Calculated properties

Pd2Si [I4/mmm] / GGA-PBE (remark: without LO-TO splitting) / top optical phonon: 311 cm⁻¹
Li4CaSe2I2 [#123] / GGA-PBEsol (remark: without LO-TO splitting) / top optical phonon: 438 cm⁻¹
CuPt-type In0.5Ga0.5P, uniaxial strain ε = +1% along [0001] / GGA-PBEsol (remark: without LO-TO splitting) / top optical phonon: 346 cm⁻¹ [experiment: unstrained In0.5Ga0.5P (alloy, F-43m): highest zone-centre phonon = 372 cm⁻¹ (infrared transmission)]
AlNbO4 (aluminum niobium oxide) [#30], biaxially strained by -0.75% in the (100) plane / MACE-MPA-0 (machine-learned potential) (remark: without LO-TO splitting) / top optical phonon: 842 cm⁻¹
Ru4GeSi3 [Pm] / PET-OMat-S (machine-learned potential) (remark: without LO-TO splitting) / top optical phonon: 395 cm⁻¹
wurtzite GaAs [P63mc], -2.25% uniaxial strain along [11-20], other dimensions held / PET-MAD-S 1.6 (machine-learned potential) (remark: without LO-TO splitting) / top optical phonon: 269 cm⁻¹ [experiment: GaAs (P63mc): highest zone-centre phonon = 267 cm⁻¹ (nanostructure, Raman scattering at room temperature)]
ordered NaTa0.5Nb0.5O3 [#146], +3% equibiaxial strain in (0001), other strain components zero / SevenNet-0+D3(BJ) (machine-learned potential) (remark: without LO-TO splitting) / top optical phonon: 885 cm⁻¹
TiNbCo6 [P4/mmm] / SevenNet-0 (machine-learned potential) (remark: without LO-TO splitting) / top optical phonon: 235 cm⁻¹
ScGa2AlO6 (scandium gallium aluminum oxide) [#187] / MACE-MPA-0 (machine-learned potential) (remark: without LO-TO splitting) / top optical phonon: 778 cm⁻¹
C [#166], +2% equibiaxial strain in (0001), other strain components zero / rev-vdW-DF2 (remark: without LO-TO splitting) / top optical phonon: 1464 cm⁻¹ [experiment: unstrained C (diamond, Fd-3m): highest zone-centre phonon = 1332 cm⁻¹ (single crystal, T2g, Raman)]
Cs2SnF6 (cesium tin fluoride) [#225] / PET-MAD-S 1.6 (machine-learned potential) (remark: without LO-TO splitting) / top optical phonon: 552 cm⁻¹
ZnSiN2 [#156], uniaxial strain ε = +0.5% along [0001] / PET-OMAD-S (machine-learned potential) (remark: without LO-TO splitting) / top optical phonon: 996 cm⁻¹
ordered InGa0.5Al0.5Se3 [#187] / MACE-MPA-0 (machine-learned potential) (remark: without LO-TO splitting) / top optical phonon: 311 cm⁻¹
Ta2WN3 [P-6] / PET-OMAD-S (machine-learned potential) (remark: without LO-TO splitting) / top optical phonon: 702 cm⁻¹
LaScTe3 (lanthanum scandium telluride) [#156] / MACE-MPA-0+D3(BJ) (machine-learned potential) (remark: doubtful: it relaxed to a cell whose proportions differ from the given one's by over 8%; without LO-TO splitting) / top optical phonon: 227 cm⁻¹
MgHgZnS3 (magnesium mercury zinc sulfide) [#156], biaxially strained by -2.4% in the (0001) plane / GGA-PBEsol (remark: without LO-TO splitting) / top optical phonon: 377 cm⁻¹